crystal & space group & case & functional & remark & result & observed \\
\hline
MgCl$_{2}$ & Fm$\bar{3}$m, no. 225 & - & r²SCAN & - & V/N 21.0 Å^3/atom & MgCl2 (P-3m1): volume = 22.68 Å³/atom (diffraction) \\
Ru$_{2}$Rh$_{2}$Cu$_{2}$AlGa & P4mm, no. 99 & - & GGA-PBEsol & - & V/N 12.9 Å^3/atom & - \\
Ga3Al3Sb2PAs3 & Cm & +3% uniaxial strain along [100] & GGA-PBEsol & - & hole effective mass m$_{h}$* harmonically averaged over directions 0.144 m_e; E(ε) − E(0) 6.641 meV atom⁻¹; σ$_{uniaxial}$ (tensile > 0) 2.990 GPa & - \\
Sr$_{2}$Hg$_{3}$ZnGa$_{4}$ & P$\bar{4}$m2, no. 115 & - & GGA-PBEsol & - & DOS within ~0.2 eV of E$_{F}$ 0.342 states/eV per atom & - \\
NaBrF & I4/mmm, no. 139 & - & LDA & - & effective mass of electrons 0.63 m_e & - \\
La$_{5}$ScP$_{6}$ & C2/m, no. 12 & - & PET-OMAD-S (machine-learned potential) & without LO-TO splitting & highest optical phonon frequency at Γ 267 cm^-1 & - \\
NbRu2Al & P4/mmm & - & AM05 & - & calculated band gap 0.00 eV & - \\
alpha-PbO$_{2}$ & - & uniaxial strain ε = +0.8% along [001] & r²SCAN & - & d$_{max}$ from O to its first coordination shell 2.235 Å; strain averaged over the two transverse directions -0.246 % & - \\
Mg$_{4}$Cd$_{4}$S$_{7}$Se & P3m1, no. 156 & - & PET-OMat-S+D3(BJ) (machine-learned potential) & without LO-TO splitting & highest optical phonon frequency at Γ 388 cm^-1 & - \\
AuBiTe & C2/c & +0.8% biaxial strain in the (001) plane & GGA-PBEsol & doubtful: it relaxed to a cell whose proportions differ from the given one's by over 8% & V/N 27.4 Å^3/atom & - \\
PtCoNi & P3m1 & - & N12 & - & magnetic moment per atom 0.88 Bohr magnetons per atom & - \\
Au$_{12}$In$_{3}$Sn & P4/mmm, no. 123 & - & optB88-vdW & - & calculated band gap 0.00 eV & - \\
CaGeO$_{3}$ wollastonite & - & ε$_{biax}$ = +2.4% in the (001) plane & HSE & - & calculated smallest valence-to-conduction band gap at the same k-point 5.284 eV & - \\
CrRu$_{2}$Pt$_{6}$ & C2/m, no. 12 & in the unit cell of CrRu$_{2}$Rh$_{6}$ & LDA & - & calculated band gap 0.00 eV & - \\
γ-GaSe & R3m & - & r2SCAN+rVV10 & - & calculated band gap 1.40 eV & band gap = 2.01 eV (295 K, photoluminescence peak) \\
MnGa$_{2}$Al$_{6}$ & P$\bar{6}$2m, no. 189 & uniaxial strain ε = -2% along [0001] & r²SCAN & - & DOS within ~0.2 eV of E$_{F}$ 0.273 states/eV per atom; E(ε) − E(0) 2.509 meV atom⁻¹; σ$_{uniaxial}$ (tensile > 0) -2.564 GPa & - \\
Fe$_{2}$Co$_{3}$PtNi$_{2}$ & Cmmm, no. 65 & - & GGA-PBEsol & without LO-TO splitting & highest optical phonon frequency at Γ 276 cm^-1 & - \\
In2CO & R-3m & +1.6% biaxial strain in the (0001) plane, other dimensions held & PET-MAD-S 1.6 (machine-learned potential) & - & E(ε) − E(0) 6.815 meV atom⁻¹; average of the two in-plane principal stresses (tension taken as positive) 4.503 GPa & - \\
ScNbMnFe & P4$_{2}$/mmc, no. 131 & ε$_{biax}$ = +1.5% in the (001) plane & PET-OMat-S (machine-learned potential) & - & V/N 15.0 Å^3/atom & - \\
1T-PtSe$_{2}$ & - & - & mTASK & doubtful: so small a gap may close between the k-points & calculated band gap 0.04 eV & PtSe2 (1T, P-3m1): band gap = 0.62 eV (film, bilayer, scanning tunneling spectroscopy) \\
Ag$_{13}$In$_{3}$ & Amm2, no. 38 & uniaxial strain ε = -1% along [100] & r²SCAN & - & V/N 18.1 Å^3/atom & - \\
Sr$_{2}$CoZnO$_{2}$Te$_{2}$ & P3m1, no. 156 & - & LDA & - & DOS within ~0.2 eV of E$_{F}$ 0.377 states/eV per atom; degree of spin polarisation around E$_{F}$ -62.91 %; maximum atom-resolved spin moment 1.982 Bohr magnetons & - \\
anti-K2NiF4-type K$_{4}$OBr$_{2}$ & - & uniaxial strain ε = +1% along [110] & r²SCAN & - & V/N 31.4 Å^3/atom & unstrained K4OBr2 (I4/mmm): volume = 31.25 Å³/atom (diffraction) \\
epsilon-O & - & pressurized to 6 GPa & HSE06+D3(BJ) & - & calculated smallest valence-to-conduction band gap at the same k-point 1.658 eV & - \\